A sheet of PbHgSe2 [R3m] (2 layers) was studied in PBEsol+D3 (remark: doubtful), where its electron affinity equals 5.6 eV. Within DFT-PBE, the trigonal SrCd2Sb2 (11-20) surface [P-3m1, #164] (film thickness 7.2 Å) is found to have an electron affinity of 3.7 eV. the orthorhombic ordered Mg0.8Zn0.2O (001) surface [Immm, #71] (film thickness 14.8 Å) was studied in DFT (LDA), where its electron affinity equals 2.9 eV. the orthorhombic Ga2AlP3 (100) surface [Imm2, #44] (film thickness 5.8 Å) was studied in SCAN, where its electron affinity equals 5.1 eV. A sheet of MoSeTe [Pmn21] (2 layers) was studied in r2SCAN+D3(BJ) (remark: doubtful), where its electron affinity equals 5.0 eV. A two-dimensional (2D) nanosheet of Janus SnSSe (2-layer) was studied in DFT (LDA) (remark: doubtful), where its electron affinity equals 5.3 eV. Within DFT-PBEsol, the orthorhombic Mg3NiC4 (010) surface [Immm, #71] (film thickness 8.6 Å) is found to have an electron affinity of 3.7 eV. A thin (0001)-oriented layer of Ge3N4 (approx. thickness 8 Å, Sb instead of the outermost N) was studied in PBE0@PBE, where its electron affinity equals 4.1 eV. the brookite TiO2 (010) surface (film thickness 9.3 Å) was studied in DFT-HSE06, where its electron affinity equals 4.8 eV. Experimentally, TiO2 (rutile, P42/mnm) has an electron affinity of 4 eV (single crystal, derived from Au barrier height, assuming effective mass 9 m0, Au Schottky barrier). Within r2SCAN+D3(BJ)-ATM, neutral Se on the S site (site 1 of 3) in a sheet of ordered SnS1.5Se0.5 (36-site supercell) is found to have an electron affinity of 5.2 eV. the rhombohedral ordered AlAs0.8Sb0.2 (11-20) surface [R3m, #160] (film thickness 6.1 Å) was studied in revPBE+D3(BJ), where its electron affinity equals 5.0 eV. Within DFT-r2SCAN, the (11-20) surface of wurtzite AlAs [P63mc] (4.0 Å film) is found to have an electron affinity of 3.6 eV. Measurements on AlAs (F-43m) find an electron affinity of 3.5 eV (300 K). Within DFT (LDA), a two-dimensional (2D) nanosheet of ordered Cd0.5Zn0.5Cl2 is found to have an electron affinity of 4.3 eV. Within PBE+D3(BJ), a sheet of InSe [R3m] (1 layer) is found to have an electron affinity of 4.3 eV. In the lab, InSe (layered, R3m) shows an electron affinity of 4.45 eV (few layers). Within vdW-DF-C09, the (100) surface of CdSn2O3 [C2/m] (4.6 Å film) is found to have an electron affinity of 3.4 eV. The (010) surface of orthorhombic ZnSiN2 [Pna21] (6.3 Å film) was studied in DFT-PBE, where its electron affinity equals 3.7 eV. Within DFT-PBE, the (001) surface of Cd2P3Cl [C2/c] (11.3 Å film) is found to have an electron affinity of 4.9 eV. Within DFT (LDA), a two-dimensional (2D) nanosheet of 4H-GaSe (4-layer) is found to have an electron affinity of 4.4 eV. Measurements on GaSe (phase not stated) find an electron affinity of 3.35 eV. The (11-20) surface of wurtzite CdS [P63mc] (6.2 Å film) was studied in DFT-PBEsol, where its electron affinity equals 4.0 eV. In the lab, CdS (P63mc) shows an electron affinity of 4.5 eV (approximate value). A sheet of BaSrF2I2 was studied in PBE+D3(BJ), where its electron affinity equals 2.3 eV. Within DFT-HSE06, the (010) surface of SnGeSi4 [Imm2] (6.1 Å film, hydrogen-capped) is found to have an electron affinity of 3.2 eV. Within DFT-PBE, the InSb-I (110) surface (film thickness 7.0 Å) is found to have an electron affinity of 4.3 eV. Experiment gives it an electron affinity of 4.59 eV (single crystal, (110) face, photoelectric threshold minus gap). Within r2SCAN+rVV10, a two-dimensional (2D) nanosheet of alpha-SnO [P4/nmm, #129] (3-layer) is found to have an electron affinity of 3.7 eV. When SnO (P4/nmm) is measured, the electron affinity is 3.8 eV (printed film about 4 nm thick, UPS). Within DFT-PBE, the orthorhombic ordered Sn0.5Si0.5 (100) surface [Pmma, #51] (4.3 Å film with H-terminated surfaces) is found to have an electron affinity of 3.9 eV. A sheet of HfZrS4 [P2/m] (2 layers) was studied in optB88-vdW, where its electron affinity equals 5.7 eV. Within r2SCAN+D3(BJ), a two-dimensional (2D) nanosheet of 1T-SnS2 (3-layer) is found to have an electron affinity of 5.2 eV. Experiment gives SnS2 (P-3m1) an electron affinity of 4.16 eV (single crystal, 300 K, slight surface contamination, possible band bending, XPS and IPES). The (110) surface of MoReS2Te2 [Imm2] (10.2 Å film) was studied in DFT-PBE, where its electron affinity equals 4.4 eV. Within SCAN, a two-dimensional (2D) nanosheet of rhombohedral GeSb2Se2Te2 [R3m, #160] (1 monolayer) (remark: doubtful) is found to have an electron affinity of 5.2 eV. the orthorhombic SnSi2Ge3 (010) surface [Imm2, #44] (6.1 Å film with H-terminated surfaces) was studied in PBE0@PBE, where its electron affinity equals 2.6 eV. Within DFT-PBE, the (010) surface of In2Te2S [Cm] (8.5 Å film) is found to have an electron affinity of 4.1 eV. A two-dimensional (2D) nanosheet of β-HfNBr (3-layer) was studied in r2SCAN+rVV10, where its electron affinity equals 4.2 eV. A sheet of SiC [P-6m2] (1 layer) was studied in LAK, where its electron affinity equals 2.3 eV. In the lab, SiC (phase not stated) shows an electron affinity of 4 eV.